Calculated properties

According to revPBE+D3, NiO4S (space group Cmcm) (remark: D3 may have made this false) has an energy of formation of -1.0 eV per atom. As measured, it has a formation enthalpy of -213 kcal/mol, or -1.539 eV/atom (298 K, dissociation pressure). At the HSE06+D3 level, TlAgTe2 (space group I-4m2) shows an energy of formation of 0.0 eV per atom. In experiments on it, the formation enthalpy is -62.1 kJ/mol (298 K, EMF). According to DFT-r2SCAN, β-BeI2 has an energy of formation of -0.7 eV per atom. As measured, BeI2 (phase not stated) has a formation enthalpy of -189 kJ/mol (298 K). According to vdW-DF2, huebnerite MnO4W has an energy of formation of -2.3 eV per atom. In the lab, MnO4W (P2/c) shows a formation enthalpy of -1305 kJ/mol (monoclinic, 298 K). At the HSEsol level, Ag6Mo10O33 (space group P-1) (remark: it relaxed far from the starting structure) shows an energy of formation of -1.6 eV per atom. At the r²SCAN0 level, orthorhombic LaO3Sc shows an energy of formation of -3.9 eV per atom. At the BEEF-vdW level, YCo3B2 (space group P6/mmm) shows an energy of formation of -0.4 eV per atom. At the r²SCAN0 level, Ge2Os (space group C2/m) shows an energy of formation of -0.2 eV per atom. At the LAK level, ClOTi (space group Pmmn) shows an energy of formation of -2.7 eV per atom. As measured, it has a formation enthalpy of -180 kcal/mol (298 K). At the revPBE+D3 level, skutterudite As3Co shows an energy of formation of -0.3 eV per atom. At the DFT-PBE level, rutile O2Sn shows an energy of formation of -1.6 eV per atom. In the lab, it shows a formation enthalpy of -138.8 kcal/mol (rutile). According to r²SCAN+rVV10, Mo3Sb7 (space group Im-3m) has an energy of formation of 0.0 eV per atom. At the optB86b-vdW level, CsCl-type AgY shows an energy of formation of -0.4 eV per atom. Experimentally, AgY (Pm-3m) has a formation enthalpy of -53.6 kJ/mol. At the PET-OMat (a learned potential that was trained on PBE), at its own relaxed structure and not DFT's level, A15 V3Si (space group Pm-3n) shows an energy of formation of -0.5 eV per atom. As measured, it has a formation enthalpy of -36 kcal/mol (298 K). At the PBE+D3 level, orthorhombic Ag2CrO4 (remark: D3 may have made this false) shows an energy of formation of -1.1 eV per atom. Experimentally, it has a formation enthalpy of -731.5 kJ/mol (298 K, Barin's thermochemical tables). At the r²SCAN+D3 level, PbTe3Tl4 (space group I4/mcm) shows an energy of formation of -0.4 eV per atom. According to DFT-r2SCAN, InNaTe2 (space group I4/mcm) has an energy of formation of -0.7 eV per atom. At the B3LYP level, Mo3O8Zn2 (space group P63mc) shows an energy of formation of -2.0 eV per atom. At the HSEsol level, tetragonal F4LiY shows an energy of formation of -4.0 eV per atom. At the revPBE+D3 level, hexagonal ReB2 (space group P63/mmc) shows an energy of formation of -0.5 eV per atom. At the revPBE level, cotunnite-type CaH2 shows an energy of formation of -0.5 eV per atom. When it is measured, the formation enthalpy is -181.5 kJ/mol (single crystal, 298 K). According to DFT-PBE, VAu2 (space group Cmcm) has an energy of formation of 0.0 eV per atom. At the BEEF-vdW level, tetragonal Cr5Si3 shows an energy of formation of -0.3 eV per atom. When it is measured, the formation enthalpy is -279.6 kJ/mol, or -0.36223 eV/atom (298.15 K). According to DFT-r2SCAN, BO2Rb (space group R-3c) has an energy of formation of -2.4 eV per atom. Experimentally, it has a formation enthalpy of -971 kJ/mol (298 K).